{"formula": "La₄Zr₃O₁₂", "sg": "R3̄", "xc": "PBEsol", "lowest ω_opt(Γ) (< 0 if imaginary) [cm^-1]": 71.44}
{"formula": "moly disulfide", "case": "two-dimensional crystal, in-plane strain: +1.6%, biaxial", "xc": "SevenNet-l3i5 (machine-learned potential)", "elastic strain energy [meV atom⁻¹]": 7.379, "mean normal membrane stress (tension positive) [N/m]": 2.430}
{"formula": "W2Mo2Se3Te5", "sg": "Pm", "case": "+1.5% uniaxial strain along [010], other dimensions held", "xc": "optB88-vdW", "density of states N(E) averaged over approximately E_F ± 0.4 eV [states/eV per atom]": 0.335}
{"formula": "δ-tungsten mononitride", "sg": "P6̄m2", "xc": "r2SCAN", "atomic volume [Å³ per atom]": 10.3, "experiment": "volume = 10.23 Å³/atom (diffraction)"}
{"formula": "HgZnS2", "sg": "P63mc", "xc": "PBEsol", "stiffness matrix element C13 [GPa]": 48.67, "stiffness matrix element C33 [GPa]": 123.3, "stiffness matrix element C44 [GPa]": 20.82, "Poisson's ratio (Voigt–Reuss–Hill average)": 0.348, "speed of sound (longitudinal, polycrystalline) [km/s]": 3.954, "speed of sound (shear waves, polycrystal) [km/s]": 1.909}
{"formula": "InAlN₂", "sg": "P3m1", "case": "ε_[0001] = -3%, uniaxial", "xc": "PBE+D3(BJ)", "hole eff. mass (directional harmonic avg.) [mₑ]": 0.497, "elastic strain energy [meV atom⁻¹]": 9.078, "uniaxial stress σ (positive in tension) [GPa]": -7.084}
{"formula": "open-framework Si (Si24)", "sg": "Cmcm", "case": "-3% biaxial strain in the (100) plane", "xc": "SevenNet-0 (machine-learned potential)", "elastic strain energy [meV atom⁻¹]": 15.95, "average in-plane normal stress (+ tensile, − compressive) [GPa]": -3.895}
{"formula": "InGaAlAs₃", "sg": "P3m1", "xc": "PBE", "remark": "without LO-TO splitting", "highest-frequency Γ mode without LO–TO splitting [cm^-1]": 348}
{"formula": "Ti₂Ru₄PtAl₃", "sg": "R3m", "case": "ε_[0001] = +1.5%, uniaxial", "xc": "LDA", "atomic volume [Å³ per atom]": 13.6}
{"formula": "Ag₂AlGaS₄", "sg": "I4̄", "xc": "MS2", "average electron effective mass [mₑ]": 0.21}
{"formula": "trigermanium tetranitride", "sg": "I4̄3d", "xc": "PET-OMAD-S (machine-learned potential)", "enthalpy of formation [eV atom⁻¹]": -0.15, "experiment": "Ge3N4 (phase not stated): formation enthalpy = -15.1 kcal/mol (298 K)"}
{"formula": "CuSn₃", "sg": "C2/m", "xc": "r2SCAN", "density of states N(E) averaged over approximately E_F ± 0.2 eV [states/eV per atom]": 0.403}
{"formula": "Na₂CaH₂Cl₂", "sg": "P4/mmm", "xc": "SevenNet-l3i5+D3(BJ) (machine-learned potential)", "remark": "doubtful: the cell is unstable against strain in DFT", "stiffness matrix element C11 [GPa]": 56.07, "stiffness matrix element C12 [GPa]": 7.12, "stiffness matrix element C13 [GPa]": 1.64, "stiffness matrix element C33 [GPa]": 13.22, "stiffness matrix element C44 [GPa]": -2.20}
{"formula": "Pb₃S₂Se", "sg": "I4/mmm", "case": "biaxial ε_∥ = +2.4%, (001) plane", "xc": "PBEsol", "hole eff. mass (directional harmonic avg.) [mₑ]": 0.156}
{"formula": "Pb₂CGe", "sg": "P4̄m2", "xc": "PET-OMAD-S (machine-learned potential)", "remark": "without LO-TO splitting", "highest-frequency Γ mode without LO–TO splitting [cm^-1]": 420}
{"formula": "GaAl2P3", "sg": "Cm", "case": "+3% uniaxial strain along [001]", "xc": "GFN1-xTB (tight binding)", "atomic volume [Å³ per atom]": 22.2}
{"formula": "Ca2AlVO6", "sg": "Fm-3m", "case": "at 6 GPa", "xc": "PBE", "remark": "doubtful", "average electron effective mass [mₑ]": 1.14}
{"formula": "PbSi₅C₆", "sg": "P3m1", "xc": "PBE", "atomic volume [Å³ per atom]": 11.7}
{"formula": "TiNbMo2N4", "sg": "Cm", "xc": "MACE-MPA-0 (machine-learned potential)", "remark": "without LO-TO splitting", "highest-frequency Γ mode without LO–TO splitting [cm^-1]": 546}
{"formula": "CdPb3O4", "case": "sheet", "xc": "PBEsol", "remark": "doubtful", "valence band maximum below the vacuum level [eV]": 3.88}
{"formula": "ScInN₂", "sg": "Pna2₁", "xc": "r2SCAN", "atomic volume [Å³ per atom]": 15.0}
{"formula": "FeCoPdNi", "sg": "Pmmm", "xc": "PBEsol", "atomic volume [Å³ per atom]": 11.8}
{"formula": "Ga₄TeSeS₂", "sg": "P3m1", "case": "-3% (0001) biaxial strain, out-of-plane dimension fixed", "xc": "PBE+D3(BJ)", "elastic strain energy [meV atom⁻¹]": 18.00, "average in-plane normal stress (+ tensile, − compressive) [GPa]": -4.062}
{"formula": "gallium monosulfide", "case": "two-dimensional crystal, +6% in-plane uniaxial strain perpendicular to the shortest lattice vector", "xc": "r2SCAN", "CBM depth below vacuum [eV]": 3.93}
{"formula": "MnCoF4", "sg": "Cmmm", "xc": "LDA+U", "net spin moment [μB per atom]": 0.33}
{"formula": "anhydrous magnesium chloride", "sg": "Pnnm", "xc": "PBEsol", "remark": "doubtful", "Poisson's ratio (Voigt–Reuss–Hill average)": 0.250}
{"formula": "GeSi7C8", "sg": "P3m1", "case": "+1.5% shear strain between [1-100] and [0001]", "xc": "PBE", "computed E_gap [eV]": 1.94}
{"formula": "AlB2-type molybdenum diboride", "xc": "PBE", "density of states N(E) averaged over approximately E_F ± 0.2 eV [states/eV per atom]": 0.486, "mean Fermi speed [10⁵ m/s]": 6.559}
{"formula": "Hf3SiO8", "sg": "P-43m", "case": "on the lattice of Hf3TiO8", "xc": "MACE-MPA-0+D3(BJ) (machine-learned potential)", "modulus of rigidity (Hill average) [GPa]": 85.86, "modulus of elasticity (Hill average) [GPa]": 228.1, "stiffness matrix element C11 [GPa]": 376.2, "stiffness matrix element C12 [GPa]": 144.6, "stiffness matrix element C44 [GPa]": 70.17, "Poisson's ratio (Voigt–Reuss–Hill average)": 0.329}
{"formula": "elemental sulfur", "sg": "P3₂21", "xc": "PBE+D3(BJ)", "static dielectric constant κ": 6.1, "experiment": "S (amorphous): static permittivity = 4 (298 K)"}
{"formula": "ScYO₃", "sg": "P6₃/mmc", "case": "under 6 GPa", "xc": "PET-OMat-S+D3(BJ) (machine-learned potential)", "atomic volume [Å³ per atom]": 13.5}
{"formula": "CsKF₂", "sg": "R3̄m", "xc": "revPBE", "remark": "doubtful", "hole eff. mass (directional harmonic avg.) [mₑ]": 2.886}